Computed values

1. LaCO (space group C2/m): DFT (PBEsol) εs 14.5
2. NaHF (space group C2/m): DFT (r2SCAN) εs 3.4
3. Cs3K3BrCl2I3 (space group Cm): DFT (r2SCAN) εs 5.3
4. CsNa2SbSeS3 (space group Cm): DFT (r2SCAN) εs 6.9
5. InGa6N7 (space group R3m): DFT (PBEsol) (remark: doubtful) εs 11.5
6. Y2SiMoO8 (space group I-4), +2.4% (001) biaxial strain, out-of-plane dimension fixed: r2SCAN+D3(BJ)-ATM εs 16.3
7. ZnTiO3 (space group P-1), under biaxial strain of +1% in the (001) plane: DFT (r2SCAN) εs 18.0 [observed: unstrained ZnTiO3 (R-3): static permittivity = 19 (ceramic, at 10 GHz)]
8. Rb2Li2TeSe (space group Imma), +1% strain applied along the [001] axis: DFT (PBEsol) εs 9.0
9. Mg2Cd3S5 (space group R3m), P = 2 GPa: DFT (PBEsol) εs 8.0
10. BaPdO3 (space group P63mc), -2.4% strain applied along the [11-20] axis: DFT (PBEsol) εs 14.7
11. RbCsMgCl4 (space group I4mm): DFT (r2SCAN) εs 6.7
12. RbO (space group Cmce): DFT (PBEsol) εs 6.8
13. NaLiZnPbSe4 (space group Pc): DFT (r2SCAN) (remark: doubtful) εs 9.5
14. CsCaI3 (space group Cmcm): DFT (r2SCAN) εs 6.4
15. SrAl2S4 (space group I422), -0.8% biaxial strain in the (110) plane: r2SCAN+D3(BJ) εs 8.4
16. CuPbAsO4 (space group P-1), +1.5% biaxial strain in the (001) plane, other dimensions held: DFT (PBEsol) εs 14.5
17. rutile GeO2 (space group P42/mnm): DFT (r2SCAN) εs 12.9 [observed: static permittivity = 14.5 (single crystal, in the basal plane, infrared reflectance)]
18. Mg2GeO4 (space group I-42d): DFT (PBEsol) εs 9.9
19. LaTeO3F (space group P-1), +1% uniaxial strain along [100], other dimensions held: DFT (r2SCAN) εs 8.8
20. RbVOBr3Cl (space group P1): DFT (PBEsol) (remark: doubtful) εs 8.2
21. Cd2SiS4 (space group I-42m): r2SCAN+D3(BJ)-ATM εs 8.5
22. ScZn2SbO6 (space group R3), +3.6% uniaxial strain along [0001]: DFT (r2SCAN) εs 19.8
23. InAlN2 (space group P-4m2): DFT (PBEsol) (remark: doubtful) εs 11.0
24. SrCaMgPSb (space group Cmc21): DFT (PBEsol) (remark: doubtful) εs 16.2